Simulation summary

K3H2At3 (space group P-1) was studied in r2SCAN+rVV10, where its volume equals 39 Å³/atom.
Cs2Y2NpSe6 (space group C2/m) was studied in r2SCAN+rVV10, where its volume equals 35 Å³/atom.
RbNaMoF6 (space group P-31c) was studied in r2SCAN+U, where its volume equals 19 Å³/atom.
RbGdP4O12 (space group P21/c) was studied in r²SCAN, where its volume equals 14 Å³/atom. As measured, it has a volume of 13.69 Å³/atom (298 K, diffraction).
Nb2Fe3Pt (space group P63/mmc) was studied in r²SCAN, where its volume equals 14 Å³/atom.
Within r2SCAN+U, AgCuF4 (space group P21/c) is found to have a volume of 13 Å³/atom.
K2TbNpO6 (space group Fm-3m) was studied in r²SCAN, where its volume equals 16 Å³/atom.
Rh2HfIn (space group I4/mmm) was studied in r²SCAN, where its volume equals 17 Å³/atom.
Within r²SCAN, LaNi2In (space group Pmma) is found to have a volume of 19 Å³/atom.
Within r²SCAN, Sr2Zn2O2TeS (space group P3m1) is found to have a volume of 21 Å³/atom.
Within r²SCAN, CaCeCuS4 (space group P21/m) is found to have a volume of 21 Å³/atom.
Within r2SCAN+rVV10, Y6InGe2Se3 (space group C2/m) is found to have a volume of 25 Å³/atom.
Within r²SCAN, LaIr2GeP (space group P4/nmm) is found to have a volume of 18 Å³/atom.
Within r2SCAN+rVV10, Rb9O2 (space group P21/m) is found to have a volume of 60 Å³/atom. In experiments on it, the volume is 60.22 Å³/atom (diffraction).
Within r²SCAN, Zr2Fe2Ga (space group P4/mbm) is found to have a volume of 17 Å³/atom.
Within r²SCAN, Sc2Ti3Ge4 (space group P21/c) is found to have a volume of 17 Å³/atom.